First-principles data

compound, symmetry, system, theory, remark, result, measured
YAu4In, Cmmm, -, HSE, -, density of states within about 0.2 eV of the Fermi energy 0.293 states/eV per atom, -
Na2AgAuSe2, P-6m2, -, PET-OMat-S (machine-learned potential), -, average volume per atom 23.7 Å3/atom, -
2H-VTe2, P63/mmc, -, r²SCAN+D3(BJ)+SOC, -, density of states within about 0.2 eV of the Fermi energy 0.175 states/eV per atom; largest single-site spin moment (m_max) 1.235 Bohr magnetons; maximum absolute local orbital moment 0.011 Bohr magnetons, -
TaAl2, Cmmm, -, SevenNet-l3i5 (machine-learned potential), -, E_form -0.32 eV/atom, -
Hf2V3Rh, R-3m, -, r²SCAN, -, average volume per atom 16.1 Å3/atom, -
Hf4Ta4Se3S, I4mm, -, HSE06+D3(BJ), -, E_form -0.98 eV/atom, -
BaPdO3, P63mc, -, DD-r²SCANH, -, theoretical bandgap 3.72 eV, -
Hg2Zn3S2Se3, R3m, -, r²SCAN, without LO-TO splitting, highest Γ-point phonon frequency 316 cm⁻¹, -
Al2CF2, P-3m1, -, GGA-PBEsol, doubtful: two programs disagree under PBEsol, static dielectric constant ε_0 23.9, -
Hg3CdSSe3, R3m, -, SevenNet-l3i5 (machine-learned potential), -, lowest optical-branch frequency at the BZ center (negative for an imaginary mode) -72.38 cm⁻¹, -
PtO2, P63mc, +2% biaxial strain in the (0001) plane, r²SCAN+D3(BJ), -, "lowest optical-branch frequency at the BZ center (negative for an imaginary mode) 34.91 cm⁻¹; κ_l,avg (300 K) 243.7 W/(m·K); phonon thermal conductivity perpendicular to the c-axis at 300 K 363.1 W/(m·K); lattice thermal conductivity parallel to c (300 K) 4.708 W/(m·K); κ_l,avg (300 K, no isotope scattering) 261.3 W/(m·K)", -
Sb2OSe2, Cmc21, -, GGA-PBEsol, -, m_e* 0.26 m_0, -
Ru2Pd4NiPtGe4, I-42m, -, DFT-LDA, -, density of states within about 0.4 eV of the Fermi energy 0.744 states/eV per atom, -
InGa4As4Sb, Imm2, -, DFT-LDA, -, average volume per atom 24.6 Å3/atom, -
Ba2Zn2BiSbF2, P4mm, -, PET-MAD-S 1.6 (machine-learned potential), without LO-TO splitting, highest Γ-point phonon frequency 238 cm⁻¹, -
CdP2, Pna21, -1.2% biaxial strain in the (001) plane, HSE, -, lattice parameter a 9.820 Å; b-axis lattice constant 5.374 Å; length of lattice vector c 5.267 Å; density ρ 4.167 g/cm³; avg. NN distance r_NN 2.291 Å; shortest P–X distance (X in the first shell) 2.166 Å, "CdP2 (Pna21): a = 9.9, b = 5.408, c = 5.171 Å (diffraction, on the paper's own axes); unstrained CdP2 (α, Pna21): density 4.19 g/cm³ (single crystal, directly measured density)"